Simulation summary

Task: estimate the PET-OMat-S (machine-learned potential) result for Al2NP (space group P3m1) (-1% biaxial strain in the (0001) plane).
Answer: lowest optical phonon at the zone centre (negative if imaginary) 151.4 cm⁻¹

Measurements on GaMn3N (cubic, Pm-3m) find an ordered moment of 2.34 μB (for Mn, 4.2 K).
Q: What does SCAN give for GaMn3N (space group Pm-3m) (spins ferromagnetic)?
A: The density of states within about 0.4 eV of the Fermi level is 0.671 states/eV per atom, the spin polarisation near the Fermi level is -44.26 % and the largest spin moment on one atom is 2.938 μB.

In the lab, WSe2 (P63/mmc) shows a = 3.286 Å (2H) and a density of 9.2 g/cm³.
Q: What does rev-vdW-DF2 give for 2H-WSe2?
A: The lattice constant a is 3.302 Å, the lattice constant c is 13.10 Å, the density is 9.178 g/cm³ and the mean distance to the nearest neighbour is 2.546 Å.

Experimentally, unstrained SiC (alpha, wurtzite, P63mc) has a hole mass of 1 m_e (300 K).
Task: estimate the GFN1-xTB (tight binding) result for 8H-SiC (-1.5% uniaxial strain along [11-20]).
Answer: hole mass (harmonic mean over directions) 0.972 m_e, energy relative to the unstrained cell 2.836 meV/atom and uniaxial stress, positive in tension -5.385 GPa

Q: What does GGA-PBEsol give for SnHfSi2O8 (space group I-4m2)?
A: The formation energy is -2.76 eV per atom.

Q: What does GFN1-xTB (tight binding) give for ordered Sn0.25Si0.25Ge0.5 (space group P3m1) (-2% biaxial strain in the (0001) plane)?
A: The energy relative to the unstrained cell is 8.399 meV/atom and the mean in-plane stress, positive in tension is -2.626 GPa.

Q: What does GGA-PBEsol give for ZnBeSeTe (space group P3m1)?
A: The lowest optical phonon at the zone centre (negative if imaginary) is 61.63 cm⁻¹.

Task: estimate the LDA result for CuAu-ordered Ga0.5Al0.5As.
Answer: calculated band gap 1.13 eV

Task: estimate the HSE06@PBE result for Zr2YKO6 (space group P4/mmm) (on the lattice of KLaZr2O6).
Answer: calculated smallest direct gap 4.939 eV

Q: What does LDA give for CsCl-type CdGd (on the lattice of TmCd)?
A: The density of states within about 0.2 eV of the Fermi level is 1.376 states/eV per atom, the mean Fermi velocity is 2.468 10⁵ m/s, the spin polarisation near the Fermi level is 4.00 % and the largest spin moment on one atom is 7.062 μB.

Q: What does PBE+D3(BJ)-ATM give for ScPO4 (space group I-4)?
A: The formation energy is -2.79 eV per atom.

Q: What does GGA-PBE give for Ta3Hf2V3C8 (space group Pm)?
A: The density of states within about 0.4 eV of the Fermi level is 0.454 states/eV per atom.

Task: estimate the MACE-MPA-0 (machine-learned potential) result for YHg (space group Pm-3m) (on the lattice of MgY).
Answer: shear modulus (Hill average) 19.37 GPa, Young's modulus (Hill average) 50.90 GPa, elastic constant C11 66.54 GPa, elastic constant C12 35.04 GPa, elastic constant C44 22.24 GPa and Poisson's ratio (Hill average) 0.314

Q: What does GGA-PBE give for CdZn2Se3 (space group P3m1) (P3m1 order with 17% unlike pairs)?
A: The calculated smallest direct gap is 0.673 eV.

Task: estimate the GGA-PBEsol result for Al3Cr (space group Pm-3m).
Answer: net magnetic moment 0.64 μB per atom

Q: What does GGA-PBEsol give for AgPb3 (space group I4/mmm) (+1.5% biaxial strain in the (100) plane)?
A: The calculated band gap is 0.00 eV.

Q: What does HSE06@PBE give for Al6GaPAs6 (space group Cm)?
A: The calculated smallest direct gap is 2.336 eV.

Q: What does GGA-PBE give for PbSi9 (space group I-4)?
A: The volume is 22.0 Å³ per atom.

Task: estimate the RPBE result for a two-dimensional (2D) nanosheet of MoS2.
Answer: hole mass (harmonic mean over directions) 2.634 m_e

Task: estimate the GGA-PBE result for ordered Hf0.5Zr0.5O2 (space group C2/m).
Answer: mean distance from the Zr site to its 6 nearest neighbours 2.107 Å

Q: What does r²SCAN give for SnHfPb2O6 (space group P4/mmm) (at 10 GPa)?
A: The calculated smallest direct gap is 3.059 eV.

In the lab, CO2 (alpha-CO2 (cubic), Pa-3) shows a highest zone-centre phonon of 2344 cm⁻¹ (film, 65 K, infrared transmission spectroscopy).
Task: estimate the GGA-PBE result for CO2 (space group P6322) (remark: without LO-TO splitting).
Answer: highest zone-center phonon frequency 1307 cm⁻¹

Q: What does r²SCAN give for LaScIn2O6 (space group P-6m2)?
A: The mean electron effective mass is 0.28 electron masses.

Q: What does rVV10 give for GaB2N3 (space group R32)?
A: The volume is 11.1 Å³ per atom.

Q: What does GGA-PBE give for NbSc2BaO6 (space group R32)?
A: The density is 5.006 g/cm³, the mean distance to the nearest neighbour is 2.032 Å, the lattice constant a is 5.766 Å, the lattice constant c is 14.38 Å and the mean distance from the Nb site to its 3 nearest neighbours is 1.937 Å.

Q: What does GGA-PBEsol give for RuCoSi2 (space group P21) (-3% biaxial strain in the (001) plane)?
A: The longest distance from Co to its first shell of neighbours is 2.870 Å and the strain normal to the (001) plane is 3.310 %.

Task: estimate the r²SCAN result for TiC (space group P63/mmc).
Answer: calculated band gap 0.00 eV

Task: estimate the GFN1-xTB (tight binding) result for AlB3N4 (space group Pm) (+3.6% shear strain between [100] and [010]).
Answer: mean electron effective mass 0.59 electron masses

Q: What does GGA-PBE give for Ru2Hf4BN (space group P-3m1) (on the lattice of Hf4Mo2BN)?
A: The density of states within about 0.2 eV of the Fermi level is 0.743 states/eV per atom.

Q: What does PET-OMat-S (machine-learned potential) give for W2TaN3 (space group P-6m2)?
A: The volume is 10.6 Å³ per atom.

Task: estimate the GGA-PBEsol result for Zr2HfCN2 (space group P-3m1).
Answer: formation energy -1.67 eV per atom

Q: What does MACE-MPA-0 (machine-learned potential) give for B2NP (space group R3m) (remark: without LO-TO splitting)?
A: The highest zone-center phonon frequency is 767 cm⁻¹.